We ran r²SCAN+D3(BJ) on monoclinic ordered HfS1.75Te0.25 [Pm] and found that its lattice parameter a is 6.348 angstrom, its b is 3.665 angstrom and its length of lattice vector c is 12.20 angstrom.
We ran PBEsol on a lanthanum dopant on a barium site (LaBa) (6-fold site) in trigonal Ba5Co5O14 [P-3m1] (site fraction 1/5) and found that its M_tot per cell is 10 μ_B and its max. atomic spin moment m_s is 2.540 μ_B.
When a neutral copper antisite on the indium site (CuIn) in trigonal La3Rh2CuIn3 [P31m] (supercell size: 27 atoms, reference: pure elements) is calculated with HSE06 (remark: doubtful: it includes the strain energy of another functional's geometry), the formation energy E_f is 1.10 eV.
We ran r2SCAN on the hexagonal Ti2PtNiAl2 (11-20) surface [P-6m2] (t_film = 6.5 Å) and found that its avg. NN distance r_NN is 2.514 angstrom, its vertical distance between the film's topmost and bottommost nuclei is 4.774 angstrom and its shortest interatomic contact is 2.352 angstrom.
We ran vdW-DF2 on Ti3VRu8Ni4 [I4/mmm] (remark: doubtful: it includes the strain energy of another functional's geometry) and found that its heat of formation is -0.21 eV/atom.
When MgHgS2 [Cm] is calculated with r2SCAN, the volume per atom is 24.2 Å³ per atom.
We ran r2SCAN on the tetragonal Au3InSb2 (100) surface [I4/mmm] (t_film = 5.9 Å) and found that its work function φ is 4.56 eV.
When hexagonal BeO (beryllia) [P63/m] is calculated with mBEEF, the theoretical maximum bandgap in the neighbourhood of the Fermi energy is 7.445 eV and the theoretical energy gap between occupied and unoccupied states is 7.445 eV. In experiments on BeO (wurtzite, P63mc), the band gap is 10.6 eV.
We ran HSE06 on a vanadium dopant on a titanium site in triclinic SnTiO3 [P-1] (site fraction 1/6) and found that its theoretical maximum bandgap in the neighbourhood of the Fermi energy is 1.348 eV, its theoretical energy gap between occupied and unoccupied states is 1.348 eV, its M_tot per cell is 1 μ_B and its max. atomic spin moment m_s is 0.826 μ_B. In experiments on undoped SnTiO3 (R-3), the band gap is 1.82 eV (powder, diffuse reflectance).
We ran r²SCAN+D3(BJ) on the (001) surface of Ca2GeS4 [Fddd] (3.8 Å film) and found that its theoretical minimum direct energy gap is 2.820 eV.
When orthorhombic Mg8Pd2Sn3 [Cmmm] is calculated with PET-OMat-S (machine-learned potential) (remark: without LO-TO splitting), the highest phonon wavenumber at q = 0 (without LO–TO splitting) is 305 1/cm.
When monoclinic MgInF5 [C2/c] is calculated with DD-r²SCANH, the theoretical maximum bandgap in the neighbourhood of the Fermi energy is 10.93 eV and the theoretical energy gap between occupied and unoccupied states is 10.93 eV.
We ran HISS on a neutral platinum antisite on the ruthenium site (PtRu) (6-fold site) in triclinic La8Ru3Pt2 [P-1] (calculated in a cell of 26 atoms) and found that its density of electronic states g(E) within roughly 0.4 eV on either side of the Fermi level is 0.562 states/eV per atom.
We ran HSE06 on the monoclinic Mn2TiS4 (110) surface [C2/m] (t_film = 9.4 Å) (remark: doubtful) and found that its work function φ is 5.22 eV.
We ran PBEsol on orthorhombic BaScCuSe3 [Cmcm] and found that its heat of formation is -1.53 eV/atom.
When neutral interstitial oxygen (O_i) in monoclinic YSc3Al4N8 [Cm] (supercell size: 48 atoms, reference: pure elements) is calculated with optPBE-vdW (remark: doubtful: it includes the strain energy of another functional's geometry), the formation energy E_f is -0.51 eV.
When a nickel dopant on a silver site (NiAg) in chalcopyrite silver aluminium telluride (site fraction 1/8) is calculated with r2SCAN, the substitutional energy is 0.76 eV.
When a vanadium dopant on a titanium site (5-fold site) in titania(B) (site fraction 1/12) is calculated with HSE06, the theoretical maximum bandgap in the neighbourhood of the Fermi energy is 3.178 eV, the theoretical energy gap between occupied and unoccupied states is 3.178 eV, the M_tot per cell is 1 μ_B and the max. atomic spin moment m_s is 0.775 μ_B. When TiO2 (TiO2 (B), C2/m) is measured, the band gap is 3.0 eV (n-type).
We ran PBEsol on hexagonal Ca3ZnAl3Ge2 [P-62m] and found that its density of electronic states g(E) within roughly 0.4 eV on either side of the Fermi level is 0.320 states/eV per atom.
We ran r²SCAN+SOC on Pd4AuIn [C2/m] and found that its density of electronic states g(E) within roughly 0.2 eV on either side of the Fermi level is 0.417 states/eV per atom.
When F substituting for O (4-fold site) in CaCuPtO4 [Imma] (1 in 16) is calculated with v2-sregTM, the M_tot per cell is 3 μ_B and the max. atomic spin moment m_s is 0.546 μ_B.
We ran PBEsol on the (100) surface of Sc4FeRh3 [I4/mmm] (6.7 Å film) and found that its theoretical E_g is 0.00 eV.
We ran r2SCAN on TiCoAl [I4mm] and found that its lattice parameter a is 2.819 angstrom, its length of lattice vector c is 10.12 angstrom, its density ρ is 5.526 g/cm3, its avg. NN distance r_NN is 2.490 angstrom and its shortest interatomic contact is 2.470 angstrom.
When Ta3Mo3CN5 [P2] is calculated with HSE06, the volume per atom is 10.3 Å³ per atom.